Benchmark for Tb3CrSe6 (Pnnm)

Volume. Calculations give 23.05 Å³/atom with r2SCAN meta-GGA. Measurements give 22.69 Å³/atom (153 K, diffraction).